At the SevenNet-l3i5 (machine-learned potential) level, La₂Y₃LuO₉ in P3m1 (-0.8% biaxial strain in the (10-10) plane) shows an E_strained − E_unstrained of 0.312 meV/atom and a mean in-plane stress σ∥ (positive = tensile) of -0.429 GPa.

At the revTPSS level, Mo₄SSe₃Te₄ in Cm (+3.6% shear strain between [010] and [100]) shows a harmonic mean of the directional hole effective masses of 1.722 m_0.

According to HSE06+D3(BJ), Se (elemental selenium) in C222₁ (-3% uniaxial strain along [010], other dimensions held) has a calculated direct gap Eg,dir of 2.003 eV and a harmonic mean of the directional hole effective masses of 0.791 m_0. Measurements on unstrained Se (P3221) find a smallest direct gap of 1.95 eV (at an unstated temperature). Measurements on unstrained Se (trigonal, P3121) find a hole mass of 1.4 m_e (density-of-states).

At the r2SCANh level, MgCdHg₂Se₄ in P3m1 (-3% biaxial strain in the (0001) plane, other dimensions held) shows a calculated direct gap Eg,dir of 0.634 eV.

According to DFT (LDA), WC (tungsten monocarbide) in P4/nmm (+2.25% biaxial strain in the (100) plane, other dimensions held) has a density of states within about 0.2 eV of the Fermi energy of 0.506 states/eV per atom and an average band velocity magnitude at EF of 6.895 10⁵ m/s.

At the DFT-PBEsol level, RbTlIn₂Cl₄ in P2/m shows an arithmetic mean of the Voigt and Reuss shear moduli of 6.94 GPa, a Young's modulus E in the Hill approximation of 18.83 GPa, a Poisson's ratio from the Hill-averaged bulk and shear moduli of 0.356, a vL (polycrystal) of 2.698 km/s and a speed of sound (shear waves, polycrystal) of 1.274 km/s.

At the PET-MAD-S 1.6 (machine-learned potential) level, Hf₃Co₆B₃Si₂Ge in Fmm2 (-0.75% biaxial strain in the (001) plane) shows a mean atomic volume of 11.6 Å³/atom.

According to SevenNet-0 (machine-learned potential), MoCo5 in Cmmm has an arithmetic mean of the Voigt and Reuss shear moduli of 64.31 GPa, a Young's modulus E in the Hill approximation of 176.7 GPa, a Poisson's ratio from the Hill-averaged bulk and shear moduli of 0.374, a vL (polycrystal) of 5.806 km/s, a speed of sound (shear waves, polycrystal) of 2.608 km/s and a θD from elastic constants of 388.8 K.

At the DFT-HSE06 level, Mg₂Sn₂HgTe₅ in Cm shows a density of states within about 0.2 eV of the Fermi energy of 0.189 states/eV per atom.

According to PET-OMAD-S (machine-learned potential), Ca₅Cd₄Al in P4/mmm has an incompressibility of 37 GPa.

According to PET-MAD-S 1.6 (machine-learned potential), Ge2BiSbSe6 in Cm has a mean atomic volume of 25.4 Å³/atom.

At the MS-PBEl level, Cu₃Ag in P6₃/mmc shows a density of states within about 0.2 eV of the Fermi energy of 0.324 states/eV per atom.

According to DFT-r2SCAN, Mg₃Be₂Se₂Te₃ in Imm2 has an arithmetic mean of the Voigt and Reuss shear moduli of 20.35 GPa, a Young's modulus E in the Hill approximation of 53.81 GPa, a Poisson's ratio from the Hill-averaged bulk and shear moduli of 0.322, a vL (polycrystal) of 4.401 km/s and a speed of sound (shear waves, polycrystal) of 2.256 km/s.

At the HSE06+D3(BJ) level, As₄SO₇ in P1̄ (at 4.5 GPa) shows a calculated electronic band gap of 3.73 eV.

At the DFT (LDA) level, Fe₂Si (diiron silicide) in P3̄m1 (+1.6% uniaxial strain along [0001], other dimensions held) shows a net spin moment of 0.65 μ_B/atom.

At the DFT (LDA) level, Ca3NiN2O in P4/mmm (remark: not the ground state; doubtful: it includes the strain energy of another functional's geometry) shows a formation energy per atom of -1.76 eV per atom.

According to WC, rock-salt YSe in Fm-3m (remark: without LO-TO splitting) has a highest phonon wavenumber at q = 0 (without LO–TO splitting) of 213 1/cm.

At the DFT-HSE06 level, BeHg₄Se₅ in I4̄ (+0.8% biaxial strain in the (100) plane) shows a calculated direct gap Eg,dir of 0.537 eV.

According to PET-OMat-S (machine-learned potential), HfZr₆In in Cmmm (Cmmm order) has an arithmetic mean of the Voigt and Reuss shear moduli of 32.30 GPa, a Young's modulus E in the Hill approximation of 85.87 GPa, a highest Γ-point phonon frequency of the simulation cell of 172.8 1/cm, a ΔE vs. P4/mmm order of 14.51 meV/atom, a Poisson's ratio from the Hill-averaged bulk and shear moduli of 0.330 and a vL (polycrystal) of 4.082 km/s.

According to HSE03, a sheet of Hf2SSe3 has an electron affinity (EA) of 4.88 eV.

At the TM level, α-titanium aluminium carbide 312 (-1% biaxial strain in the (11-20) plane) shows a density of states within about 0.4 eV of the Fermi energy of 0.310 states/eV per atom, an E_strained − E_unstrained of 3.386 meV/atom and a mean in-plane stress σ∥ (positive = tensile) of -4.010 GPa.

At the DFT-r2SCAN level, NbV3Mo2Si2 in Pmm2 shows an a of 4.790 Å, a unit-cell edge length b of 4.894 Å, a c-axis length of 4.790 Å, a calculated density of 7.303 g cm⁻³, a mean NN distance of 2.467 Å and a d_min(Mo–first shell) of 2.434 Å.

According to MACE-MPA-0 (machine-learned potential), TiCo4Pt in F-43m has a vL (polycrystal) of 5.415 km/s, a speed of sound (shear waves, polycrystal) of 2.757 km/s and a θD from elastic constants of 397.4 K.

According to sX-LDA, HfSn4Se10 in P-3m1 has a calculated direct gap Eg,dir of 1.371 eV.